Simulation summary

formula, space group, system, measured, method, remark, result
BaSrHfZrO6, P21, "Rb on the Ba site, on 1 of 4 sublattice sites", -, DFT (PBEsol), -, length of lattice vector a 5.855 Å; b-axis length 5.845 Å; c lattice constant 8.237 Å; ⟨d⟩ from the doped site to its 12 NNs 3.027 Å; ΔV/V (per-atom volumes) 0.350 %
SnAs, I4mm, -, -, WC, -, density of electronic states g(E) within roughly 0.4 eV on either side of the Fermi level 0.299 states/eV per atom
CuMoO4-III, P-1, "As substituting for O (next to 1 Mo), 1 in 16", -, r2SCAN meta-GGA, not the ground state; doubtful: two programs disagree under PBEsol, net spin magnetic moment per cell 1 μ_B; highest spin magnetic moment among all atomic sites 0.319 μ_B
Ti6RhCu, Fmmm, "Ag substituting for Cu, 1 in 4", -, r2SCAN meta-GGA, -, density of electronic states g(E) within roughly 0.4 eV on either side of the Fermi level 0.996 states/eV per atom
Ta5Nb2, I4/mmm, -, -, HSE06 hybrid DFT, doubtful: it includes the strain energy of another functional's geometry, ΔH_f -0.01 eV atom⁻¹
Zr3S4Se2, P-3m1, "P on the Se site, on 1 of 14 sublattice sites", -, rVV10, -, calculated maximum bandgap in the neighbourhood of the Fermi energy 0.305 eV; calculated occupied-unoccupied gap 0.000 eV
Co2C, Pnnm, -, "a = 4.465 Å (powder, on the paper's own axes), density = 7.76 g/cm³", DFT (PBEsol), -, length of lattice vector a 4.296 Å; b-axis length 4.317 Å; c lattice constant 2.843 Å; volumetric mass density 8.179 g/cm^3; mean nearest-neighbor separation 1.878 Å; shortest interatomic contact 1.878 Å
Ca2CdAs2 (100), Cmc21, 8.6 Å thin film, -, DFT-LDA, doubtful: it includes the strain energy of another functional's geometry, γ_surf 1.05 J m-2
Au2GeSb, R-3m, "neutral Au vacancy, 28-atom host supercell, chemical potentials taken from the elemental phases", -, AM05, doubtful: it includes the strain energy of another functional's geometry, formation energy E_f 0.23 eV
NiCoRuSi2, Pmma, -, -, r2SCAN meta-GGA, -, volumetric mass density 7.376 g/cm^3; mean nearest-neighbor separation 2.382 Å; length of lattice vector a 4.868 Å; b-axis length 3.799 Å; c lattice constant 6.692 Å; mean interatomic distance between cobalt and its 10 nearest neighbouring atoms 2.413 Å
V5Al2 (001), C2/m, 13.2 Å thin film, -, HSE06 hybrid DFT, doubtful: it includes the strain energy of another functional's geometry, γ_surf 2.62 J m-2
MoSi2-type Au2Al, -, "Ag on the Al site, on 1 of 9 sublattice sites", -, DFT (PBEsol), -, substitution energy E_sub 1.20 eV